Computed values

According to BEEF-vdW, AlB4N5 (I-4) (at 4 GPa) has a computed smallest direct gap of 4.952 eV.
According to mBEEF, Mg3BN3 (P63/mmc) has a volume of 12.3 Å³/atom. In the lab, it shows a volume of 12.46 Å³/atom (diffraction).
According to r2SCAN meta-GGA, Ac4Se3STe2 (Cm, #8) (remark: doubtful) has a mean electron mass of 0.45 m_e.
According to r2SCAN meta-GGA, Ti3MoAl4 (C2/m, #12) has a mean distance from the Mo site to its 12 nearest neighbours of 2.807 Å.
At the HSE06 hybrid DFT level, SrCu2SiS4 (I-42m) shows a bulk modulus of 59 GPa.
At the GGA-PBEsol level, Li2SnSe3 (Imm2, #44) (remark: doubtful) shows a mean electronic relative permittivity of 6.134 and a long-wavelength refractive index (mean over directions) of 2.477.
According to r2SCAN meta-GGA, ordered Ta0.5Nb0.5C (P-6m2, #187) has a volume of 13.1 Å³/atom.
At the r2SCAN meta-GGA level, Sc3FeO (Pm-3m, #221) (remark: without LO-TO splitting) shows a top optical phonon of 453 cm-1.
At the r2SCAN meta-GGA level, Al2Se5 (I4/m, #87) (-0.5% (001) biaxial strain) shows a volume of 25.0 Å³/atom.
At the M06-SX level, Mg4HgS2Se3 (R3m, #160) (applied [11-20]–[0001] shear of +1.2%) shows a computed band gap of 1.90 eV.
At the HSE06 hybrid DFT level, Nb4Al3 (P6/mmm, #191) shows a computed band gap of 0.00 eV.
At the HSE06 hybrid DFT level, Si3GeSn2 (P3m1, #156) shows a volume of 25.1 Å³/atom.
According to r2SCAN meta-GGA, W3Ir5 (Amm2) has a computed band gap of 0.00 eV.
At the HSE12 level, Mn2Fe4Al3In3 (I4/mmm) (remark: doubtful: it relaxed to a cell whose proportions differ from the given one's by over 8%) shows a volume of 16.7 Å³/atom.
According to GW (G0W0 from HSE06), AgAlSe2 (P3m1, #156) (uniaxial strain ε = +0.75% along [1-100]) has a computed band gap of 2.21 eV. Experimentally, unstrained AgAlSe2 (I-42d) has a band gap of 2.55 eV.
At the HSE06 hybrid DFT level, LaHf2Hg3In6 (C2/m, #12) shows a volume of 23.1 Å³/atom.
At the revTPSS level, MgFeO4 (Pnc2) shows a net moment of 0.33 μB/atom.
According to rVV10, GaCl3 (P-1) (at 1.5 GPa) (remark: without LO-TO splitting) has a top optical phonon of 424 cm-1.
At the HSE06 hybrid DFT level, ZnRuGa (Cmcm, #63) shows a density of states within about 0.2 eV of the Fermi level of 0.294 states/eV per atom.
At the GGA-PBEsol level, RbLiZnSe2 (I-4m2) shows an elastic constant C33 of 44.06 GPa, an elastic constant C44 of 14.19 GPa, a Poisson's ratio (Hill average) of 0.241, a longitudinal speed of sound in a polycrystal of 3.451 km/s, a transverse speed of sound in a polycrystal of 2.016 km/s and an elastic Debye temperature of 232.4 K.
At the MACE-MPA-0 (machine-learned potential) level, ordered AlP0.8Sb0.2 (Cm, #8) shows a shear modulus (Hill average) of 40.23 GPa, a Young's modulus (Hill average) of 104.5 GPa, a Poisson's ratio (Hill average) of 0.299, a Vickers hardness (empirical estimate) of 6.075 GPa, a longitudinal speed of sound in a polycrystal of 7.018 km/s and a transverse speed of sound in a polycrystal of 3.756 km/s.
According to GGA-PBEsol, Fe3ZnC (Pm-3m, #221) has a volume of 10.3 Å³/atom.
According to DFT-LDA, Heusler YAu2In (Fm-3m) has a lowest optical phonon at the zone centre (negative if imaginary) of 72.73 cm⁻¹.
According to MACE-MPA-0 (machine-learned potential), HfTiSi (P4/nmm) (+0.8% uniaxial strain along [110]) has an energy relative to the unstrained cell of 0.850 meV/atom and a uniaxial stress, positive in tension of 1.982 GPa.